Simulation summary

DFT-LDA run on delta′-NbN (space group P63/mmc), (10-10) surface, 12.9 Å film (remark: doubtful: it includes the strain energy of another functional's geometry) finished: surface energy per unit area = 2.94 J/m^2
DFT-LDA run on Mn2SeTe (space group P4mm, no. 99), nanosheet, 1-layer finished: total magnetic moment per atom = 0.70 Bohr magnetons per atom
GGA-PBEsol run on Li3PS4(100) surface (space group I-42m, no. 121), film 5.5 angstroms in thickness finished: EA = 3.02 eV
GGA-PBEsol run on HfW intermetallic (space group Cmmm, no. 65) (remark: doubtful: it includes the strain energy of another functional's geometry) finished: formation energy per atom = 0.19 eV per atom
revPBE run on KYS2 (space group R-3m), (11-20) surface, 8.1 Å film finished: ionization potential = 4.58 eV
PBE+D3(BJ) run on tungsten sulfide WS2 (space group P63/mmc, no. 194), H_i (q = 0), 24-atom host supercell, S-rich regime finished: E_f = 1.67 eV
WC run on B1 HfN finished: volume per atom = 11.5 A^3/atom [measured: volume = 11.53 Å³/atom (diffraction)]
GGA-PBE run on cubic perovskite CsCaBr3 finished: lattice parameter a = 5.770 Å, crystallographic density Dx = 3.567 g cm⁻³, average distance from each atom to its closest neighbor = 3.124 Å, mean interatomic distance between bromine and its 2 nearest neighbouring atoms = 2.885 Å [measured: a = 5.69 Å; CsCaBr3 (Pm-3m): density = 3.72 g/cm³ (Eu2+-doped)]
LAK run on Zr3NbMoWN6 (space group Cm, no. 8) finished: N(E) within ~0.4 eV of EF = 0.269 states/eV per atom
revPBE run on AlGa3P4 (space group P-43m) finished: formation energy per atom = -0.47 eV per atom
HSE06 hybrid DFT run on rhombohedral BiI3 (space group R-3, no. 148), nanosheet, 1-layer (remark: doubtful: the k-points may have missed a band edge, or a crossing of bands) finished: calculated energy band gap = 3.31 eV [measured: BiI3 (6-layer polytype, R-3): band gap = 2.8 eV (film, 1 layer, scanning tunnelling spectroscopy)]
GGA-PBE run on titanium niobium nitride Ti2NbN3 (space group P-3m1, no. 164), C_N (next to 6 Ti), 1/12 substitution finished: substitution energy = 1.45 eV
MACE-MPA-0+D3(BJ) (machine-learned potential) run on ZrTi3S2O6 (space group C2/m, no. 12) finished: volume per atom = 12.8 A^3/atom
GGA-PBEsol run on Cd3S2Se (space group P-3m1), (11-20) surface, 3.9 Å film finished: EA = 4.34 eV
optB88-vdW run on cubic ReO3, Ta_Re, dopant: Ta, 25% (remark: doubtful) finished: N(E) within ~0.4 eV of EF = 0.187 states/eV per atom
SCAN run on hafnium vanadium telluride HfVTe4 (space group P2/m, no. 10), Bi_V, 1/4 substitution (remark: doubtful: it includes the strain energy of another functional's geometry) finished: substitution energy = 1.62 eV